First-principles data

According to DFT (LDA), rhombohedral TiLi2I6 (space group #148) (using the Li2HfI6 cell parameters) has a calculated bandgap of 0.87 eV. At the rVV10 level, Mo2SSe2Te (space group Pm) (-2% biaxial strain in the (001) plane) shows a wavenumber of the lowest-lying optical phonon at the Brillouin zone centre (negative if imaginary) of 103.0 cm^-1. According to DFT (LDA), Pb3SrO4 (space group Pm-3m) has a Voigt–Reuss–Hill shear modulus of 51.20 GPa, a modulus of elasticity (Hill average) of 133.5 GPa, a C11 of 219.7 GPa, a C12 of 60.16 GPa, a C44 of 37.76 GPa and a polycrystalline Poisson's ratio ν (Hill average) of 0.304. According to r2SCAN+SOC, trigonal ordered Sn0.375Ge0.375Si0.25 (space group #156) has a volume per atom of 26.4 A^3/atom. According to PBEsol+D3, monoclinic CuAuCs4As2 (space group #12) (under 2 GPa) has a calculated bandgap of 0.72 eV. According to rVV10, trigonal Pt2Sn3S8Se2 (space group #156) (uniaxially strained by -1.5% along [11-20]) has a wavenumber of the lowest-lying optical phonon at the Brillouin zone centre (negative if imaginary) of 14.81 cm^-1. According to rVV10, monoclinic MgSb2F8 (space group #12) has a volume per atom of 14.4 A^3/atom. At the PET-MAD-S 1.6 (machine-learned potential) level, triclinic HfBaSe3 (space group #2) shows a formation enthalpy of -1.90 eV atom⁻¹. According to SevenNet-l3i5 (machine-learned potential), tetragonal ordered Hf0.8Zr0.2 (space group #87) has a wavenumber of the lowest-lying optical phonon at the Brillouin zone centre (negative if imaginary) of 68.37 cm^-1. At the TASK level, rhombohedral InScO3 (space group #148) shows a calculated direct band gap of 5.124 eV. According to DFT-r2SCAN, double perovskite NbScBa2O6 (under 8 GPa) (remark: without LO-TO splitting) has a highest Γ-point phonon frequency of 846 cm^-1. According to DFT-HSE06, tetragonal HgMn4SeTe4 (space group #82) (remark: not the ground state) has a calculated bandgap of 1.35 eV. According to DFT-PBEsol, orthorhombic CuV5 (space group #65) has a volume per atom of 12.7 A^3/atom. At the DFT-PBEsol level, trigonal SnGeSi (space group #164) (+3.6% [11-20]/[1-100] shear strain) (remark: without LO-TO splitting) shows a highest Γ-point phonon frequency of 413 cm^-1. According to DFT-r2SCAN, tetragonal trilithium niobate (Li3NbO4) (space group #139) (+1.5% biaxial strain parallel to (110), zero out-of-plane strain) has a calculated bandgap of 1.65 eV. At the DFT-r2SCAN level, Zn3STe2 (space group Cmc21) shows a CBM effective mass of 0.14 mₑ. According to DFT-r2SCAN, AgAuAl2O4 (space group P-6m2) (+1% uniaxial strain along [0001]) has a ΔE vs. the undeformed cell of 1.541 meV atom⁻¹ and a tension-positive uniaxial stress of 4.649 GPa. At the DFT-r2SCAN level, InAl6Sb3As4 (space group C2/m) shows an average of the 6 shortest interatomic distances from the In site of 2.864 Å. According to PBEsol+SOC, monoclinic AuAgNi8 (space group #10) has a magnetization M of 0.48 Bohr magnetons per atom. At the DFT-r2SCAN level, cubic RhOsFeGe (space group #216) shows an electronic DOS in a window of about ±0.2 eV centered on the Fermi energy of 0.443 states/eV per atom, a Fermi velocity averaged over the Fermi surface of 3.192 10⁵ m/s, a degree of spin polarisation around E_F of -39.80 % and a maximum spin magnetic moment on a single atom of 3.265 Bohr magnetons. At the HISS level, orthorhombic Pd3Pt (space group #65) shows a calculated bandgap of 0.00 eV. According to optB86b-vdW+U, rhombohedral Ni4CaO8 (space group #166) (+1.5% biaxial strain parallel to (0001), zero out-of-plane strain) has a maximum spin magnetic moment on a single atom of 1.785 Bohr magnetons. At the MACE-MPA-0 (machine-learned potential) level, trigonal Mg2CaP2O8 (space group #147) (remark: without LO-TO splitting) shows a highest Γ-point phonon frequency of 1135 cm^-1. At the PET-OMat-S+D3(BJ) (machine-learned potential) level, cubic InRhTiMg (space group #216) shows a volume per atom of 16.2 A^3/atom. At the DFT-r2SCAN level, HfGeO4 (space group Cmmm) (at 10 GPa) shows a volume per atom of 10.5 A^3/atom. Measurements on HfGeO4 (I41/a) at ambient pressure find a volume of 10.34 Å³/atom (diffraction). At the DFT-r2SCAN level, tetragonal CoTi4Si (space group #97) shows a (ρλ)_c of 8.386 10⁻¹⁶ Ω m². At the AM05 level, hexagonal ordered CsAgSe0.5Te0.5 (space group #187) (using the Rb2Ag2SeTe cell parameters) shows a wavenumber of the lowest-lying optical phonon at the Brillouin zone centre (negative if imaginary) of 44.68 cm^-1. According to DFT-r2SCAN, tetragonal IrCrTa2 (space group #123) (-3.6% biaxial strain parallel to (001), zero out-of-plane strain) has a calculated bandgap of 0.00 eV. At the HISS level, WRu3Co2 (space group P-6m2) shows a calculated bandgap of 0.00 eV. At the rev-vdW-DF2 level, SbBP2 (space group P3m1) shows an electronic DOS in a window of about ±0.2 eV centered on the Fermi energy of 0.351 states/eV per atom. According to DFT-HSE06, orthorhombic Cd3SeTe2 (space group #44) (remark: doubtful: it includes the strain energy of another functional's geometry) has a formation enthalpy of -0.63 eV atom⁻¹. At the DFT-r2SCAN level, tetragonal IrAgRb2Cl6 (space group #87) (remark: doubtful) shows a static k value of 7.4.